Computed values

HLE17 predicts that tetragonal IrRu5 (space group P4/mmm) has a N(E) within ~0.2 eV of EF of 1.125 states/eV per atom.
r2SCAN+D3(BJ) predicts that triclinic C18H12N6NiS4 (space group P-1) (at p = 3 GPa) has a largest C–ligand distance in the first coordination shell of 1.399 Å and a (V − V0)/V0 of -11.89 %.
PBEsol gives tetragonal Co5V4P5 (space group I-4) a ΔHf of -0.69 eV per atom.
PET-MAD-S 1.6 (machine-learned potential) gives trigonal Tl2PtF6 (space group P-3m1) a K0 of 31 GPa.
HSE06 gives KLiAuAs (space group R3m) (on the lattice of KLiTlAs) a theoretical electronic band gap of 0.00 eV.
In experiments on unstrained AlCo2Ti (Fm-3m), the ordered moment is 0.35 μB (for Co). LDA+SOC predicts that Heusler AlCo2Ti (uniaxial strain ∥ [001]: +3%, transverse dimensions constant) has a N(E) within ~0.2 eV of EF of 0.842 states/eV per atom, a max. atomic spin moment ms of 0.281 μ_B and a magnitude of the largest atomic orbital magnetic moment of 0.004 μ_B.
r2SCAN gives In4GeS3 (space group I4/mmm) a V/N of 22.1 Å^3/atom.
MS0 predicts that monoclinic GeH2I2 (space group C2/m) has an electron effective mass m* of 0.36 m0.
mTASK predicts that monoclinic ordered Ta0.5Nb0.5Pd3 (space group P21/m) (at p = 8 GPa) has a N(E) within ~0.4 eV of EF of 0.466 states/eV per atom.
PBEsol gives monoclinic Mg3Sr2BaO6 (space group C2) (+3% [100]/[010] shear strain) an electron effective mass m* of 0.39 m0.
r2SCAN predicts that hexagonal GaMg2 (space group P-62c) has a N(E) within ~0.4 eV of EF of 0.317 states/eV per atom.
r2SCAN gives orthorhombic Co2TaY2 (space group Immm) (under biaxial strain of +3% in the (001) plane, other dimensions fixed) a N(E) within ~0.2 eV of EF of 0.900 states/eV per atom, an E(ε) − E(0) of 27.35 meV/atom and a half-trace of the in-plane stress tensor (compression negative) of 7.006 GPa.